Relaxed structures from a DFT study of 2H-WSe2 (P63/mmc) with Br on 1.56% of the Se sites (5.0×10²⁰ cm⁻³); bulk layered crystal, periodic array of neutral dopants, at the undoped r2SCAN+rVV10 lattice

They can include metastable forms, forms that only their symmetry keeps from distorting, and reference structures, such as a clean host or a free molecule. Many lattices were held, and may come from another functional.

A doped cell (1 Br, 63 Se and 32 W atoms), relaxed in r2SCAN+rVV10 on the undoped crystal's lattice:
96
Lattice="0 0 13.1509 13.2001 0 0 6.6001 11.4316 0" pbc="T T T"
Se 1.65 0.953 1.617
Se 4.95 0.953 1.617
Se 8.25 0.953 1.617
Se 11.55 0.953 1.616
Se 3.301 3.81 1.617
Se 6.6 3.81 1.617
Se 9.9 3.811 1.618
Se 13.2 3.811 1.618
Se 4.95 6.668 1.617
Se 8.25 6.668 1.618
Se 11.55 6.668 1.617
Se 14.85 6.668 1.618
Se 6.6 9.526 1.616
Se 9.9 9.527 1.618
Se 13.2 9.527 1.618
Se 16.5 9.526 1.616
W 3.301 1.906 3.288
W 6.6 1.906 3.288
W 9.9 1.905 3.287
W 13.201 1.905 3.287
W 4.95 4.763 3.288
W 8.249 4.763 3.288
W 11.55 4.764 3.288
W 14.851 4.763 3.288
W 6.599 7.621 3.287
W 9.901 7.621 3.288
W 13.2 7.621 3.288
W 16.501 7.621 3.287
W 8.25 10.48 3.287
W 11.55 10.48 3.288
W 14.85 10.48 3.287
W 18.15 10.479 3.285
Se 1.65 0.953 4.957
Se 4.95 0.953 4.958
Se 8.25 0.953 4.957
Se 11.55 0.953 4.955
Se 3.3 3.81 4.958
Se 6.6 3.81 4.958
Se 9.9 3.811 4.957
Se 13.201 3.811 4.957
Se 4.95 6.668 4.957
Se 8.25 6.668 4.957
Se 11.55 6.668 4.958
Se 14.85 6.668 4.957
Se 6.601 9.526 4.955
Se 9.9 9.527 4.957
Se 13.2 9.527 4.957
Se 16.499 9.526 4.955
Br 18.15 10.479 8.106
Se 3.296 1.903 8.199
Se 6.604 1.903 8.199
Se 9.894 1.918 8.186
Se 13.206 1.918 8.186
Se 4.95 4.768 8.199
Se 8.25 4.763 8.195
Se 11.55 4.767 8.193
Se 14.85 4.763 8.195
Se 6.608 7.61 8.186
Se 9.903 7.619 8.193
Se 13.197 7.619 8.193
Se 16.492 7.61 8.186
Se 8.264 10.478 8.186
Se 11.55 10.479 8.195
Se 14.836 10.478 8.186
W 1.635 0.944 9.864
W 8.266 0.944 9.864
W 4.95 0.951 9.866
W 11.55 0.991 9.864
W 3.299 3.811 9.866
W 6.601 3.811 9.866
W 9.901 3.81 9.864
W 13.199 3.81 9.864
W 4.95 6.686 9.864
W 8.25 6.67 9.864
W 11.55 6.668 9.865
W 14.85 6.67 9.864
W 6.633 9.507 9.864
W 9.899 9.525 9.864
W 13.201 9.525 9.864
W 16.467 9.507 9.864
Se 3.294 1.902 11.533
Se 6.606 1.902 11.533
Se 9.908 1.908 11.541
Se 13.192 1.908 11.541
Se 4.95 4.77 11.533
Se 8.252 4.764 11.537
Se 11.55 4.764 11.537
Se 14.848 4.764 11.537
Se 6.607 7.627 11.541
Se 9.901 7.621 11.537
Se 13.199 7.621 11.537
Se 16.493 7.627 11.541
Se 8.249 10.471 11.541
Se 11.55 10.477 11.537
Se 14.851 10.471 11.541
Se 18.15 10.479 11.493
